DFT results

crystal & symmetry & case & functional & remark & result & observed \\
\hline
cinnabar (HgS) & P3₂21 & mercury-site tellurium, 1 in 12 & r2SCAN0 & - & computed max. energy gap near EF 2.253 eV; computed E_LUMO − E_HOMO 2.253 eV & undoped HgS (P3221): band gap = 2.0 eV \\
MoGaO4 & I41md & - & vdW-DF2 & - & computed E_LUMO − E_HOMO 0.091 eV & - \\
Al₂GaB₂N₅ & Imm2 & gallium-site zinc, 1 in 5 & B1WC & doubtful: the run may have ended in a false, metastable or unconverged electronic or spin state & computed max. energy gap near EF 2.925 eV; computed E_LUMO − E_HOMO 0.000 eV; M_tot per cell 0.500 μ_B; maximum local spin moment 0.161 μ_B & - \\
Mg-Rh-Pt-Al compound MgRhPtAl & F-43m & rhodium-site copper, 1 in 8 & r2SCAN+SOC & - & DOS within ~0.4 eV of EF 0.364 states/eV per atom & - \\